Calculated properties

Calculations on Zn3STe2 in Imm2, no. 44 with BEEF-vdW yield an isotropic shear modulus μ (Hill approximation) of 23.77 GPa, a polycrystalline Young's modulus (Hill) of 61.01 GPa, a VRH Poisson's ratio of 0.283, a speed of sound (longitudinal, polycrystalline) of 3.958 km/s and a vt (polycrystal) of 2.176 km/s.

Calculations on ordered PbSnSe0.5Te1.5 in R-3m, no. 166 with r²SCAN+rVV10 yield a ΔEf of -0.42 eV/atom.

Calculations on FeB in Cmcm, no. 63 with mBEEF yield a volume per atom of 8.0 Å³/atom. In the lab, FeB (Pnma) shows a volume of 8.23 Å³/atom (300 K, diffraction).

Calculations on Co4CuAgAl4 in Pm, no. 6 with PET-OMat-S (machine-learned potential) yield a vt (polycrystal) of 2.818 km/s and a ΘD (elastic) of 399.4 K.

With HSE06, we obtain for ordered Ta1.5Nb0.5Co in Fmm2, no. 42 a computed bandgap of 0.00 eV.

With SevenNet-0 (machine-learned potential), we obtain for TaSi2 in Fddd (+4.5% shear strain between [100] and [001]) (remark: without LO-TO splitting) a top zone-centre optical mode of 334 1/cm.

With HISS, we obtain for ordered Mg0.25Zn0.75Se0.75Te0.25 in Pmm2, no. 25 a lowest optical phonon frequency at Γ (imaginary shown as negative) of 53.08 1/cm.

With r2SCAN, we obtain for ordered Zr0.5Ti1.5N in Imma, no. 74 (at 2 GPa) (remark: without LO-TO splitting) a top zone-centre optical mode of 634 1/cm.

With HSE06, we obtain for Ta2NbTiN4 in Pmm2, no. 25 a computed bandgap of 0.00 eV.

Calculations on ScCN2F in Cmcm, no. 63 with TASK yield a computed minimum direct energy gap of 2.795 eV.

With PBEsol, we obtain for Y2RuNi3 in R-3m a bulk modulus B of 146 GPa.

With r2SCAN, we obtain for LiZr3 in Pmmn, no. 59 a volume per atom of 21.5 Å³/atom.

Calculations on hexagonal NbB2 (+1.6% biaxial strain in the (10-10) plane, other dimensions held) with PBEsol+SOC yield a lowest optical phonon frequency at Γ (imaginary shown as negative) of 398.0 1/cm.

With r2SCAN, we obtain for LaPtSi in I41md, no. 109 (remark: without LO-TO splitting) a top zone-centre optical mode of 321 1/cm.

With r²SCAN+SOC, we obtain for LuWO4 in P2/c, no. 13 (at 20 GPa) a volume per atom of 10.7 Å³/atom.

With LDA, we obtain for IrCoAl2 in Fm-3m, no. 225 (on the lattice of IrRhAl2) a density of states within about 0.2 eV of the Fermi energy of 0.484 states/eV per atom, an average vF of 3.318 10⁵ m/s and a largest on-site spin moment of 0.000 μB.

With DSH, we obtain for TeCl3 in Cm, no. 8 (at 2 GPa) a computed bandgap of 4.53 eV.

With PBE0, we obtain for Al2Se2Te in I41md, no. 109 (-4.5% uniaxial strain along [100], other dimensions held) a computed bandgap of 3.79 eV.

With LAK, we obtain for Ti2Ge in P-62m, no. 189 (remark: doubtful: it includes the strain energy of another functional's geometry) a ΔEf of -0.60 eV/atom.

Calculations on MgPbHg2S4 in Cm, no. 8 with r2SCAN yield a harmonic mean of the directional hole effective masses of 0.857 m0.

Calculations on ordered Ga0.25Al0.75N in R3m, no. 160 (at 8 GPa) with r2SCAN yield a computed minimum direct energy gap of 3.946 eV. When Ga0.25Al0.75N (alloy, wurtzite, P63mc) is measured, the band gap is 5.25 eV (film, 300 K, deep-UV photoluminescence).

With PBEsol, we obtain for monoclinic ZrO2 in P21/c an isotropic shear modulus μ (Hill approximation) of 90.64 GPa, a polycrystalline Young's modulus (Hill) of 232.8 GPa, a relative total energy (P42/nmc phase taken as zero) of -26.24 meV atom⁻¹, a VRH Poisson's ratio of 0.284 and a speed of sound (longitudinal, polycrystalline) of 7.167 km/s. Experimentally, it has a shear modulus of 96 GPa (monoclinic, polycrystal, 298 K), a Young's modulus of 240 GPa (monoclinic, ceramic) and a Poisson's ratio of 0.3 (monoclinic, ceramic). Experimentally, ZrO2 (phase not stated) has a longitudinal speed of sound of 7020 m/s (ceramic, sample density 5.70 g/cm3).

Calculations on HfSiO4 in P63mc with HSE06 yield a computed bandgap of 6.31 eV. Measurements on HfSiO4 (amorphous) find a band gap of 6.0 eV.

Calculations on PbMg3Zn2Se6 in Cm with r2SCAN yield a harmonic mean of the directional hole effective masses of 1.231 m0 and a highest phonon frequency at q = 0 for the cell used in the calculation of 321.1 1/cm.